Calculations on a two-dimensional structure of monoclinic F$_2$H$_4$N$_2$Sn [C2/m] (thickness of 2 layers) with SevenNet-l3i5+D3(BJ) (machine-learned potential) yield an energy of cleavage of 0.54 J m-2.
With DFT (PBEsol), we obtain for Ga4AlN3P2 [R3m] (remark: without LO-TO splitting) a highest optical phonon frequency at Γ of 706 cm-1.
With hybrid DFT (HSE06), we obtain for a N atom occupying an O lattice site (6-fold site) in monoclinic CoIn$_2$Na$_3$O$_6$ [C2/m] (with 16.7% nitrogen) a calculated HOMO-LUMO energy gap ΔE$_{HL}$ of 1.553 eV, a net magnetic moment of the simulation cell (spin only) of 1 μB and a largest on-site spin moment of 0.478 μB.
Calculations on Al4PAs3 [Pm] with GFN1-xTB (tight binding) yield a G$_{VRH}$ of 30.57 GPa, a polycrystalline Young's modulus (Hill) of 79.83 GPa, a highest Γ-point phonon frequency of the simulation cell of 398.7 cm-1, a Poisson's ratio (Voigt–Reuss–Hill average) of 0.305, an empirically predicted hardness H$_V$ of 4.617 GPa and an aggregate compressional wave velocity V$_P$ of 5.577 km s⁻¹.
With DFT (PBE), we obtain for AuCuSn8 [C222] a cell parameter a of 6.488 Å, a b of 12.20 Å and a length of lattice vector c of 6.459 Å.
Calculations on rhombohedral ordered In$_{0.8}$Ga$_{0.2}$P [R3m] with DFT (PBEsol) yield a formation energy from the elements of -0.23 eV/atom.
With PBE+D3(BJ), we obtain for a two-dimensional structure of monoclinic SSeSn [Cm] (thickness of 2 layers) (remark: doubtful) an E$_{vac}$ − E$_{VBM}$ of 6.09 eV.
Calculations on rhombohedral As$_5$In$_7$P$_2$ [R3m] with DFT (PBEsol) yield a calculated HOMO-LUMO energy gap ΔE$_{HL}$ of 0.000 eV.
With PET-MAD-S 1.6 (machine-learned potential), we obtain for a (11$\bar{2}$0)-oriented rhombohedral AlAsInP surface [R3m] (film thickness 8.1 Å) a surface energy σ of 0.66 J m-2.
With MACE-MPA-0 (machine-learned potential), we obtain for orthorhombic ordered Rb$_{0.5}$Na$_{0.5}$O [Pmmn] a mean atomic volume of 18.4 Å^3/atom.
Calculations on a Ge atom occupying a P lattice site (next to 4 Ga) in orthorhombic ordered Ga$_{0.75}$Al$_{0.25}$P [Amm2] (on 1 of 16 sublattice sites) with PET-OMAD-S (machine-learned potential) yield a ΔE$_{sub}$ of 1.47 eV.
Calculations on neutral interstitial H in rhombohedral ordered GaAs$_{0.5}$Sb$_{0.5}$ [R3m] (32-atom cell, μ$_i$ = μ$_i$(pure element)) with DFT (LDA) (remark: doubtful: it includes the strain energy of another functional's geometry) yield a ΔE$_f$ of 1.09 eV.
When CaSi2 (R-3m) is measured, a = 3.856, c = 30.652 Å (6R polytype, hexagonal setting, powder X-ray diffraction with LaB6 standard) and the density is 2.5 g/cm³ (C12). With DFT (PBEsol), we obtain for 6R-CaSi2 [R-3m] a cell parameter a of 3.850 Å, a length of lattice vector c of 29.81 Å, a density of 2.506 g/cm³, a ⟨d$_{NN}$⟩ of 2.586 Å and a shortest interatomic distance d$_{min}$ of 2.362 Å.
With DFT (PBE), we obtain for a Fe atom occupying a Zn lattice site (site 2 of 2) in tetragonal ordered Mg$_{0.25}$Zn$_{0.75}$O [I$\bar{4}$2m] (on 1 of 12 sublattice sites) a ΔE$_{sub}$ of 1.26 eV.
Calculations on rhombohedral AsBiInSb [R3m] with BLYP yield an electronic DOS in a window of about ±0.4 eV centered on the Fermi energy of 0.576 states/eV per atom.
With r²SCAN+rVV10, we obtain for beta-tin an electronic DOS in a window of about ±0.2 eV centered on the Fermi energy of 0.437 states/eV per atom and a mean Fermi speed of 13.35 10⁵ m/s.